First-principles data

Crystal  Space group  experimental value  Method  Theoretical band gap E<sub>g</sub> [eV]
monoclinic ferric oxide (Fe<sub>2</sub>O<sub>3</sub>)  C2/c  Fe2O3 (R-3c): band gap 2.3 eV (approximate)  r2SCAN+U  1.88
LiLuPtIn  F-43m  -  r²SCAN  0.00
Y2Te3  Pnma  -  HSE06  0.87
orthorhombic Hf<sub>2</sub>Sn<sub>2</sub>Se<sub>5</sub>S  Pmn2<sub>1</sub>  -  HSE06+D3  1.09
CsLuHfO4  P2/c  -  HSE06  5.00
orthorhombic potassium metavanadate (KVO<sub>3</sub>)  Pbcm  band gap 3.1 eV (powder, 295 K, diffuse reflectance)  HSE06  4.62
Ca3Si2P4  P21/c  -  r²SCAN  1.14
monoclinic thallium gold telluride (TlAuTe<sub>4</sub>)  P2/c  -  HSE06  0.00
tetragonal K-Na-Ca-Sn compound KNaCaSn  P4/nmm  -  HSE06  1.19
cubic Ge(SeO<sub>3</sub>)<sub>2</sub>  Pa-3  Ge(SeO3)2 (P21/c): band gap 5.27 eV (powder, optical diffuse reflectance)  GW (G0W0 from r2SCAN)  5.96
cubic copper thiophosphate (Cu<sub>3</sub>PS<sub>4</sub>)  P-43m  -  HSEsol  0.91
rhombohedral yttrium indium nitride (YInN<sub>2</sub>)  R-3m  -  HSE06  2.69